First-principles data

rhombohedral TiBiSc2O6 (R32), pressure: 6 GPa by AM05+U => largest atomic spin magnetic moment 0.440 μB
orthorhombic Ta2VNbO10 (Amm2), pressure: 10 GPa by AM05 => calculated E_g 1.9 eV
LiNbO3-type LiTaO3, (11-20) in-plane biaxial strain of +2.4% by vdW-DF-cx => electron effective mass m* 0.78 m_0
L12 TiCo3 (Pm-3m) by DFT (PBEsol) => incompressibility 195 GPa
trigonal ZnHgSeTe (P3m1) by PET-MAD-S 1.6 (machine-learned potential) => volume 29 Å^3/atom
HgZnS2 (P63mc) by LDA (VWN) => calculated E_g 0.2 eV
CdHgTe2 (R3m) by Stillinger-Weber (force field) => elastic constant C44 15.42 GPa, VRH Poisson's ratio 0.323, longitudinal wave velocity of the polycrystalline aggregate 3.059 km s⁻¹, transverse acoustic velocity v_T in polycrystalline form 1.565 km s⁻¹, elastic Debye temperature θ_D 161.4 K
rhombohedral Ru4PbSi3 (R3) by DFT (r2SCAN) => density 9.857 g cm⁻³, average nearest-neighbor distance ⟨d_NN⟩ 2.443 Å, lattice parameter a 6.789 Å, cell length c 8.808 Å, mean Pb-site bond distance (CN = 13) 2.868 Å
hexagonal VNbC2 (P-6m2) by DFT (PBE) => density of electronic states g(E) within roughly 0.2 eV on either side of the Fermi level 0.284 states/eV per atom
Zn3S2Se (P3m1), +3.6% biaxial strain in the (0001) plane, other dimensions held by MACE-MPA-0 (machine-learned potential) => strain energy 24.22 meV/atom, ⟨σ_∥⟩ (tension positive) 4.608 GPa
rhombohedral La2PbSnO6 (R-3) by mBJ => calculated minimum direct energy gap 3.799 eV
diamond cubic Si (Fd-3m) by AM05 => volume 20 Å^3/atom [experiment: volume = 20.02 Å³/atom (298 K, diffraction)]